DFT results

Within HISS, Ag3SeO4F in P-43m is found to have a calculated minimum vertical band gap of 4.087 eV, a harmonic mean of the directional hole effective masses of 1.482 m_e, an isotropic shear modulus μ (Hill approximation) of 6.27 GPa, an E_VRH of 18.20 GPa, an elastic stiffness c11 of 66.40 GPa and an elastic stiffness c12 of 59.05 GPa.
Within N12-SX, K2HfF4BrCl in Cm (at 1.5 GPa) is found to have a calculated minimum vertical band gap of 6.721 eV.
Zr3TeSe5 in P31m was studied in HSE12s, where its calculated minimum vertical band gap equals 1.549 eV.
Within HSE06+D3, SbSeCl in C2/m ((100) in-plane biaxial strain of +2%) is found to have a calculated minimum vertical band gap of 1.967 eV.
Al2SiTe in I-42d was studied in DD-r²SCANH, where its calculated minimum vertical band gap equals 1.720 eV.
α-tungstia in P4/nmm (shear strain of +4.5% between the [001] and [110] directions) was studied in DFT (PBEsol), where its calculated minimum vertical band gap equals 0.573 eV. Experiment gives unstrained WO3 (P21/c) a smallest direct gap of 3.5 eV (direct optical gap, photoelectrochemical).
Within RS-DDH, AlB7N8 in P3m1 ((0001) in-plane biaxial strain of -1%) is found to have a calculated minimum vertical band gap of 6.265 eV.
KTlBa2Br6 in R3 was studied in HSE06 hybrid DFT, where its calculated minimum vertical band gap equals 5.216 eV.
Be2ZnSe3 in Cc was studied in HSE06 hybrid DFT, where its calculated minimum vertical band gap equals 3.860 eV.
Within DFT-LDA, CuAgGa2Br8 in C2 (at 3 GPa) is found to have a calculated minimum vertical band gap of 1.576 eV.
K3AlP2 in Ibam was studied in PBE0, where its calculated minimum vertical band gap equals 2.235 eV.
Within DD-RSH-CAM, BeLiVO4 in I-4 ((100) in-plane biaxial strain of +1.5%) is found to have a calculated minimum vertical band gap of 7.535 eV.
NaKInGaF6 in F-43m (shear strain of +4.5% between the [001] and [110] directions) was studied in DFT (PBEsol), where its calculated minimum vertical band gap equals 4.026 eV.
In2GaAlP4 in R3m was studied in GW (G0W0@r²SCAN), where its calculated minimum vertical band gap equals 1.946 eV.
Within r2SCAN meta-GGA, Rb2AuCl in Fm-3m (on the lattice of Cs2AuCl) is found to have a calculated minimum vertical band gap of 3.710 eV.
GaBNP in Pmc2_1 ([100] axis strained uniaxially by -3.6%) was studied in DFT-LDA, where its calculated minimum vertical band gap equals 0.407 eV.
Within DFT-LDA, GaScIn2N4 in Cm is found to have a calculated minimum vertical band gap of 1.640 eV.
BaY2O4 (barium yttrium oxide) in Fd-3m was studied in HSE06 hybrid DFT, where its calculated minimum vertical band gap equals 5.262 eV, its harmonic mean of the directional hole effective masses equals 1.338 m_e, its isotropic shear modulus μ (Hill approximation) equals 37.17 GPa, its E_VRH equals 100.5 GPa, its Hill-averaged Poisson ratio equals 0.351 and its polycrystalline longitudinal sound velocity equals 5.616 km s⁻¹. In the lab, BaY2O4 (orthorhombic, Pnma) shows a Young's modulus of 108 GPa.
Within DFT (PBEsol), CaCdSe2 in R-3m (at the lattice parameters of CaMgSe2) is found to have a calculated minimum vertical band gap of 2.043 eV.
BN in Fmm2 was studied in r²SCAN+rVV10, where its calculated minimum vertical band gap equals 5.131 eV. As measured, BN (hexagonal (layered), P63/mmc) has a smallest direct gap of 6.42 eV (film, 300 K, photocurrent excitation spectroscopy).
Within DFT (PBEsol), SrCu2Te2 in I4/mmm ([100] axis strained uniaxially by +2.4%) is found to have a calculated minimum vertical band gap of 0.291 eV.
Within HSE06 hybrid DFT, In4AlSb5 in I-4m2 (shear strain of +1.5% between the [110] and [001] directions) is found to have a calculated minimum vertical band gap of 0.568 eV.
Within AM05, In4PSb3 in Amm2 (at the lattice parameters of Ga4PSb3) (remark: doubtful: the gap is so narrow that the bands may be crossed or inverted) is found to have a calculated minimum vertical band gap of 0.083 eV.
CsSbSe2 in R3m was studied in DSH, where its calculated minimum vertical band gap equals 1.724 eV.
Within HSE06 hybrid DFT, Sr2HfS4 in Pbam is found to have a calculated minimum vertical band gap of 2.425 eV.
B2NP in I-42d was studied in M06-SX, where its calculated minimum vertical band gap equals 3.388 eV.
Within HSEsol, GeSi2 in Imma ((001) plane strained biaxially by -3%, remaining dimensions unchanged) is found to have a calculated minimum vertical band gap of 1.432 eV.
TiAuAl in F-43m was studied in GW (G0W0@r²SCAN), where its calculated minimum vertical band gap equals 1.413 eV.
Within DFT (PBEsol), SbTlF6 in R-3 (remark: doubtful) is found to have a calculated minimum vertical band gap of 4.329 eV.
MgHgTe2 in P-4m2 was studied in SOGGA11-X, where its calculated minimum vertical band gap equals 3.064 eV.
Within r²SCAN+D4, Be2Zn2S3Se in Pm is found to have a calculated minimum vertical band gap of 3.171 eV.
Rb2ZrCl6 (rubidium hexachlorozirconate) in R-3 was studied in DSH, where its calculated minimum vertical band gap equals 6.929 eV.